Computed values

| Crystal | Symmetry | System | observed | Functional | Remark | Highest Γ-point phonon frequency [cm^-1] |
|---|---|---|---|---|---|---|
| Ba2PCl | R-3m | +1.5% uniaxial strain along [1-100] | - | PET-OMat-S (machine-learned potential) | without LO-TO splitting | 215 |
| Al2S3 | R-3c | +3% biaxial strain in the (0001) plane | - | PET-MAD-S 1.6 (machine-learned potential) | without LO-TO splitting | 399 |
| CdZnSSe | P3m1, no. 156 | -1% isotropic strain within the (0001) plane | - | GGA-PBE | without LO-TO splitting | 284 |
| zinc-blende CdTe | F-43m, no. 216 | keeping the HgTe lattice | unstrained CdTe (F-43m): highest zone-centre phonon 141 cm⁻¹ (Raman scattering) | r²SCAN | without LO-TO splitting | 135 |
| delta-TiH₂ | - | - | - | PET-OMAD-S (machine-learned potential) | without LO-TO splitting | 1328 |
| PtCdSi | F-43m, no. 216 | - | - | GGA-PBEsol | without LO-TO splitting | 191 |
| ilmenite-type MgGeO3 | R-3 | - | highest zone-centre phonon 722 cm⁻¹ (powder, Raman and infrared spectroscopy) | MACE-MPA-0 (machine-learned potential) | without LO-TO splitting | 662 |
| rock-salt HfC | - | - | - | RPBE | without LO-TO splitting | 424 |
| In4ScAlN6 | P3m1 | at 5 GPa | - | GGA-PBEsol | without LO-TO splitting | 766 |
| MgCdAl₄O₈ | F-43m, no. 216 | - | - | MACE-MPA-0 (machine-learned potential) | without LO-TO splitting | 791 |
| LiSe₂NbO₇ | Cmcm, no. 63 | - | - | PBE+D3(BJ) | without LO-TO splitting | 909 |
| cubic CsPbBr3 | Pm-3m | - | - | PBE+D3(BJ) | without LO-TO splitting | 93 |